Calculated properties

UReB$_3$ (P6$_3$/mmc) | r²SCAN | cell length a: 5.061 Å | c-axis length: 5.097 Å [measured: a = 5.083, c = 5.095 Å (diffraction)]
Ni$_3$AuSn$_6$ (R$\bar{3}$m) | GGA-PBEsol | softest optical mode frequency at q = 0 (negative if unstable): 52.05 1/cm
V$_4$O$_3$F$_5$ (Imm2) | DFT-LDA | maximum atom-resolved spin moment: 2.537 μB
Ta$_3$NbCo$_8$Al$_4$ (Pm$\bar{3}$m) | GGA-PBEsol | ΔH$_{mix}$ relative to NbCo$_2$Al (Fm$\bar{3}$m) and TaCo$_2$Al (Fm$\bar{3}$m): -0.200 meV per atom